| crystal | symmetry | system | functional | result | experimental value |
|---|---|---|---|---|---|
| Ho2Sc | R-3m | - | DFT (r2SCAN) | cell volume per atom 29.3 Å³ per atom | - |
| NiRuF6 | R-3 | - | r2SCAN+U+rVV10 | cell volume per atom 11.7 Å³ per atom | - |
| MgCd7Te8 | No. 216 | - | r2SCAN+rVV10 | net magnetic moment μ 0.00 Bohr magnetons per atom | - |
| Lu2ZrO5 | No. 2 | - | DFT (r2SCAN) | net magnetic moment μ 0.00 Bohr magnetons per atom | - |
| Ga2Te3 | No. 9 | - | DFT (r2SCAN) | heat of formation -0.40 eV/atom | Ga2Te3 (α, F-43m): formation enthalpy -239 kJ/mol |
| V5B6 | Cmmm | - | DFT (r2SCAN) | ρ_ph(300 K) along the best-conducting direction (r2SCAN, SOC-corrected where applicable) 10.92 μΩ cm | - |
| Cd5Te4Se | No. 156 | - | hybrid DFT (HSE06) | computed bandgap energy 1.17 eV | Cd5Te4Se (alloy, F-43m): band gap 1.43 eV (photoluminescence) |
| MgHg2Cd2Te5 | No. 160 | (11-23) facet | r2SCAN+rVV10 | specific surface energy 0.39 J m⁻² | - |
| Ac2MnO5 | No. 62 | - | DFT (r2SCAN) | phonon MFP at 50% of cumulative κ_L at 300 K from the Boltzmann transport equation with r2SCAN 8.4 nm; 4ph scattering rate Γ_4ph normalised by the total rate for heat-carrying modes at 300 K (BTE with r2SCAN force constants) 10.7 % | - |
| AgMg2GaS4 | No. 121 | - | Boltzmann equation in r2SCAN+rVV10 | off-diagonal fraction κ_OD/κ_L at 300 K (BTE, r2SCAN) 4.57 %; lattice thermal conductivity anisotropy ratio κ_max/κ_min at 300 K (BTE, r2SCAN) 1.23; 300 K lattice thermal conductivity (LTC) in the lowest-κ direction from r2SCAN Boltzmann transport calculations 2.96 W/(m K); average relative linewidth ⟨Γ/ω⟩ at 300 K from the r2SCAN phonon Boltzmann equation 1.95 %; directionally averaged lattice thermal conductivity κ_L at 300 K from the r2SCAN phonon BTE 3.40 W/(m K) | - |
| AgCdAlTe3 | No. 8 | (51-2) facet | DFT (r2SCAN) | specific surface energy 0.30 J m⁻² | - |
| Mg3MoO6 | R-3 | wavelength: 850, thickness: 1000, diameter: 20, bias: 1, gap: HSE06, bands: hse06 | HSE06, with r2SCAN's spin-orbit correction | computed photodiode E_g 3.81 eV | - |
| Ga2GeO5 | P-1 | - | hybrid DFT (HSE06) | computed smallest direct gap 4.70 eV; computed band gap in the presence of spin-orbit coupling 4.62 eV; crystal density 5.72 g/cm³; ΔE vs. competing phases 17 meV per atom | Ga2GeO5 (Pnnm): density 4.98 g/cm³ |
| MgZn2N2 | Ibca | (011) surface | DFT (r2SCAN) | specific surface energy 1.34 J m⁻² | - |
| Fe6GaTi5O18 | No. 1 | - | hybrid DFT (HSE06) | ω_max(Γ) in HSE06 without LO-TO splitting 742 cm-1; HSE06 Raman efficiency of the most intense line above 50 cm⁻¹ 454.8 10⁻⁹ per cm and steradian; HSE06 differential Raman cross section per unit volume summed over all non-LO lines above 50 cm⁻¹ 4241.0 10⁻⁹ per cm and steradian; integrated intensity of the strongest Raman mode normalized to the total spectral area, calculated with HSE06 11 %; HSE06 Raman shift of the most intense line 707 cm-1 | - |
| B27 HfB | - | - | DFT-PBEsol | bulk modulus K 206 GPa | - |